tetragonal AlScMgTe<sub>4</sub> (I-4) by HSE06 -> length of lattice vector a 6.211 Å, cell length c 12.62 Å, mass density 4.140 g/cm^3, mean nearest-neighbour (NN) spacing 2.681 Å, shortest Sc–neighbor distance in the first coordination shell 2.800 Å, longest Sc–neighbour distance in the first coordination sphere 2.800 Å
rhombohedral CSi<sub>5</sub> (R32) by HSE06 -> length of lattice vector a 6.165 Å, cell length c 17.59 Å, mass density 2.623 g/cm^3, mean nearest-neighbour (NN) spacing 2.028 Å, shortest C–neighbor distance in the first coordination shell 1.734 Å, longest C–neighbour distance in the first coordination sphere 1.734 Å
monoclinic LiSeAsS (Cm), -1% biaxial strain in the (100) plane by HSE06 -> length of lattice vector a 5.432 Å, lattice constant b 5.253 Å, cell length c 5.620 Å, mass density 4.001 g/cm^3, mean nearest-neighbour (NN) spacing 2.358 Å, shortest S–neighbor distance in the first coordination shell 2.176 Å
CH4N2O (P4/nmm) by r2SCAN+D3(BJ) -> length of lattice vector a 4.964 Å, cell length c 5.542 Å, mass density 1.460 g/cm^3, mean nearest-neighbour (NN) spacing 1.097 Å [measured: c = 5.57 Å (tetragonal, 298 K), density 1.342 g/cm³ (tetragonal)]
orthorhombic Ni<sub>7</sub>Co<sub>3</sub> (Amm2), -1% uniaxial strain along [100] by PBEsol -> length of lattice vector a 3.438 Å, lattice constant b 3.487 Å, cell length c 17.26 Å, mass density 9.432 g/cm^3, mean nearest-neighbour (NN) spacing 2.428 Å, shortest Ni–neighbor distance in the first coordination shell 2.419 Å
high-temperature V<sub>3</sub>O<sub>5</sub> (C2/c), at 5 GPa by r2SCAN -> length of lattice vector a 9.967 Å, lattice constant b 4.945 Å, cell length c 6.963 Å, mass density 4.862 g/cm^3, mean nearest-neighbour (NN) spacing 1.891 Å, shortest V–neighbor distance in the first coordination shell 1.816 Å [measured: V3O5 (P2/c) at ambient pressure: density 4.73 g/cm³]
monoclinic C<sub>5</sub>H<sub>8</sub>O<sub>3</sub>S<sub>2</sub> (P2<sub>1</sub>/c), at 2 GPa by HSE06+D3 -> length of lattice vector a 4.565 Å, lattice constant b 13.86 Å, cell length c 11.10 Å, mass density 1.724 g/cm^3, mean nearest-neighbour (NN) spacing 1.187 Å, shortest C–neighbor distance in the first coordination shell 1.087 Å [measured: C5H8O3S2 (P21/c): a = 4.739, b = 14.784 Å (single crystal, 150 K, single-crystal X-ray diffraction, on the paper's own axes)]
tetragonal MnRb<sub>2</sub>CsO<sub>4</sub> (I-42m) by HSE06 -> length of lattice vector a 6.733 Å, cell length c 7.712 Å, mass density 4.016 g/cm^3, mean nearest-neighbour (NN) spacing 2.144 Å, shortest Cs–neighbor distance in the first coordination shell 3.208 Å, longest Cs–neighbour distance in the first coordination sphere 3.880 Å
Ba2CdN2 (I4/mmm) by r2SCAN -> length of lattice vector a 4.181 Å, cell length c 13.79 Å, mass density 5.718 g/cm^3, mean nearest-neighbour (NN) spacing 2.278 Å
triclinic C<sub>8</sub>H<sub>7</sub>BrO<sub>2</sub>Ru (P-1), at 6 GPa by r2SCAN+D3(BJ) -> length of lattice vector a 6.013 Å, lattice constant b 6.985 Å, cell length c 8.871 Å, mass density 2.987 g/cm^3, mean nearest-neighbour (NN) spacing 1.224 Å, shortest H–neighbor distance in the first coordination shell 1.069 Å [measured: C8H7BrO2Ru (P-1): a = 6.108, b = 6.854, c = 11.658 Å (single crystal, 150 K, single-crystal X-ray diffraction, on the paper's own axes)]
orthorhombic PtCo<sub>3</sub>Fe<sub>3</sub>Mn (Pmm2), +0.8% biaxial strain in the (010) plane by r2SCAN -> length of lattice vector a 2.879 Å, lattice constant b 4.147 Å, cell length c 8.324 Å, mass density 9.929 g/cm^3, mean nearest-neighbour (NN) spacing 2.477 Å, shortest Co–neighbor distance in the first coordination shell 2.377 Å
GaBPAs (R3m) by r2SCAN -> length of lattice vector a 3.604 Å, cell length c 18.10 Å, mass density 4.563 g/cm^3, mean nearest-neighbour (NN) spacing 2.157 Å
trigonal MoV<sub>2</sub>O<sub>6</sub> (P-31m), +3.6% biaxial strain in the (0001) plane by r2SCAN -> length of lattice vector a 5.036 Å, cell length c 4.268 Å, mass density 5.204 g/cm^3, mean nearest-neighbour (NN) spacing 1.983 Å, shortest Mo–neighbor distance in the first coordination shell 1.986 Å, longest Mo–neighbour distance in the first coordination sphere 1.986 Å
Mn2Hf2CSi2 (I4/mmm), no spin by PBEsol -> length of lattice vector a 3.755 Å, cell length c 13.19 Å, mass density 9.555 g/cm^3, mean nearest-neighbour (NN) spacing 2.152 Å
tetragonal Ni<sub>8</sub>Si (I4/mmm) by r2SCAN -> length of lattice vector a 7.343 Å, cell length c 3.491 Å, mass density 8.780 g/cm^3, mean nearest-neighbour (NN) spacing 2.427 Å
tetragonal Al<sub>5</sub>Ni<sub>4</sub>Ti (P4/mmm) by PBEsol -> length of lattice vector a 2.857 Å, cell length c 15.36 Å, mass density 5.531 g/cm^3, mean nearest-neighbour (NN) spacing 2.509 Å
L12 PtNi3 (Pm-3m), -1% biaxial strain in the (111) plane by PBEsol -> length of lattice vector a 3.583 Å, mass density 13.40 g/cm^3, mean nearest-neighbour (NN) spacing 2.520 Å, shortest Pt–neighbor distance in the first coordination shell 2.520 Å, longest Pt–neighbour distance in the first coordination sphere 2.548 Å, out-of-plane strain normal to (111) 0.666 % [measured: unstrained PtNi3 (cP4, Pm-3m): a = 3.67 Å]
Ta6MoW4Co (Imm2) by r2SCAN -> length of lattice vector a 4.529 Å, lattice constant b 6.394 Å, cell length c 13.57 Å, mass density 16.70 g/cm^3, mean nearest-neighbour (NN) spacing 2.756 Å
orthorhombic AuCeOS (Cmme) by PBEsol -> length of lattice vector a 5.530 Å, lattice constant b 5.615 Å, cell length c 9.024 Å, mass density 9.130 g/cm^3, mean nearest-neighbour (NN) spacing 2.370 Å, shortest Au–neighbor distance in the first coordination shell 2.415 Å
monoclinic CoPSe (P2<sub>1</sub>/c), -1.2% biaxial strain in the (100) plane by HSE06 -> length of lattice vector a 5.770 Å, lattice constant b 5.481 Å, cell length c 5.636 Å, mass density 6.499 g/cm^3, mean nearest-neighbour (NN) spacing 2.238 Å, shortest Co–neighbor distance in the first coordination shell 2.209 Å [measured: CoPSe (pyrite-type derivative, Pa-3): density 6.29 g/cm³ (298 K, high-pressure modification, X-ray density)]
hexagonal GaInS<sub>3</sub> (P6<sub>1</sub>) by HSE06 -> length of lattice vector a 6.790 Å, cell length c 18.14 Å, mass density 3.863 g/cm^3, mean nearest-neighbour (NN) spacing 2.312 Å, shortest S–neighbor distance in the first coordination shell 2.251 Å, longest S–neighbour distance in the first coordination sphere 2.692 Å [measured: a = 6.631, c = 17.929 Å (single crystal, 100 K, single-crystal X-ray diffraction)]
tetragonal GaNi<sub>4</sub>La<sub>2</sub>Si<sub>3</sub> (P-4m2) by r2SCAN -> length of lattice vector a 4.114 Å, cell length c 9.652 Å, mass density 6.774 g/cm^3, mean nearest-neighbour (NN) spacing 2.535 Å
tetragonal GaIn<sub>3</sub>As<sub>4</sub> (I4/mmm), at 2 GPa by r2SCAN -> length of lattice vector a 5.569 Å, cell length c 11.10 Å, mass density 6.886 g/cm^3, mean nearest-neighbour (NN) spacing 2.723 Å, shortest Ga–neighbor distance in the first coordination shell 2.633 Å, longest Ga–neighbour distance in the first coordination sphere 2.784 Å
triclinic Al<sub>2</sub>In<sub>2</sub>Cu<sub>4</sub>S<sub>6</sub>TeSe (P1), at 2 GPa by HSE06 -> length of lattice vector a 6.694 Å, lattice constant b 6.756 Å, cell length c 7.787 Å, mass density 4.672 g/cm^3, mean nearest-neighbour (NN) spacing 2.322 Å, shortest S–neighbor distance in the first coordination shell 2.251 Å